First-principles data

formula & symmetry & functional & volume per atom [Å3/atom] & measured \\
\hline
Ba35BeO36 & P3m1, No. 156 & r2SCAN0 & 20.2 & - \\
cobalt orthoborate & Pnnm, No. 58 & DFT (r2SCAN) & 9.4 & volume = 9.49 Å³/atom (diffraction) \\